First-principles data

Task: estimate the r2SCAN+U result for BiNiO(AsO4) in P-1.
Answer: shear elastic modulus 41 GPa and elastic modulus (E) 104 GPa

Q: What does r2SCAN give for orthorhombic Ni1 Si1 Tb2 in Amm2?
A: The volumetric mass density is 7.86 g/cm^3, the energy relative to competing phases is 45 meV/atom and the density of states at the Fermi energy is 0.61 per eV per atom.

Task: estimate the RPBE result for tetragonal Pt2 Si2 Y1 (112) in P4/nmm (slab: large).
Answer: RPBE adsorption energy of O -1.17 eV

Task: estimate the r2SCAN result for cubic C1 Ga2 V3 in P4132.
Answer: shear elastic modulus 125 GPa and elastic modulus (E) 311 GPa

Q: What does HSE06 give for rhombohedral Ag8 B7 C32 N32 Nb1 in R3?
A: The computed bandgap energy is 2.79 eV.

Q: What does HSE06 give for tetragonal Ag2 Be1 Sn1 Te4 in I-42m?
A: The computed smallest direct band-gap energy E_g,dir is 0.31 eV and the computed band gap in the presence of spin-orbit coupling is 0.06 eV.

Task: estimate the r2SCAN+U result for CaCr2O4 spinel.
Answer: bulk modulus B_0 171 GPa
Experimentally, CaCr2O4 (Pnma) has a bulk modulus of 183 GPa (295 K, synchrotron X-ray diffraction to 16.2 GPa).

Q: What does DD-r2SCANH give for Al4TiO8 in C2/m?
A: The computed bandgap energy is 5.61 eV.

Q: What does r2SCAN give for tetragonal In1 Li1 O2 in I41/amd?
A: The volumetric mass density is 5.86 g/cm^3, the energy relative to competing phases is -42 meV/atom and the E_coh per atom is 4.36 eV per atom.

Task: estimate the r2SCAN+rVV10 result for orthorhombic Lu3 Pd4 Si4 in Immm (spin polarization neglected).
Answer: volumetric mass density 9.51 g/cm^3, E_coh per atom 5.59 eV per atom and density of states at the Fermi energy 0.525 per eV per atom

Task: estimate the r2SCAN+rVV10 result for monoclinic Bi3 Se2 Te2 (100) in C2/m.
Answer: electron work function 3.89 eV

Q: What does r2SCAN+U give for triclinic Hf1 Mn7 Na32 O32 in P1?
A: The volumetric mass density is 3.09 g/cm^3 and the energy relative to competing phases is 32 meV/atom.

Task: estimate the r2SCAN result for orthorhombic Hf1 Mn1 Si2 in Pbam (spin polarization neglected).
Answer: heat of formation -0.55 eV per atom

Q: What does r2SCAN+U give for SrV2O6 in Pnma?
A: The heat of formation is -2.69 eV per atom.

Task: estimate the a fit to the RPA's screening (on r2SCAN's bands) result for orthorhombic ordered CdSe0.75S0.25 in Pmn21.
Answer: inverse screening length μ 1.19 Å⁻¹

Task: estimate the HSE06 result for tetragonal Cu2 Mg1 Se4 Zr1 in I-42m.
Answer: computed bandgap energy 2.12 eV

Task: estimate the r2SCAN result for trigonal Al2 Ce1 Ge2 in P-3m1.
Answer: volumetric mass density 5.12 g/cm^3, energy relative to competing phases -33 meV/atom, E_coh per atom 4.29 eV per atom and density of states at the Fermi energy 0.44 per eV per atom

Q: What does r2SCAN give for hcp Zn in P63/mmc (spin polarization neglected)?
A: The computed bandgap energy is 0.00 eV.
In experiments on Zn (P63/mmc), the band gap is 0 eV (a metal, no gap).

Q: What does r2SCANh give for Ba8PbZn15O24 in Fmm2?
A: The volume is 13.6 Å³/atom.

Q: What does r2SCAN+rVV10 give for orthorhombic Ga1 Li2 in Cmcm?
A: The elongation of the Wulff shape is 1.04, the particle flatness (Wulff model) is 1.188, the dominant facet family's share of the equilibrium crystal shape (ECS) area is 36 %, the surface energy weighted by Wulff facet area fractions is 0.86 J/m^2, the nanoparticle formation energy (size 5 nm) is -0.211 eV per atom and the sphericity of the Wulff shape is 0.94.

Task: estimate the r2SCAN result for Pb16RhTi15O48 in I4mm.
Answer: volume 13.0 Å³/atom

Task: estimate the r2SCAN result for hexagonal Cu2 Pt3 Sr1 in P6/mmm (face: (1 0 2)).
Answer: relative area of the {102} form in the equilibrium morphology 9 %

Task: estimate the r2SCAN result for monoclinic Cs3 Ge1 Se3 in C2/m.
Answer: volume 39.5 Å³/atom
Experimentally, Cs3 Ge1 Se3 (C2/c) has a volume of 37.58 Å³/atom (293 K, diffraction).

Task: estimate the r2SCAN+rVV10 result for tetragonal ordered Mg0.2Zn0.8S in I-4.
Answer: volume 19.9 Å³/atom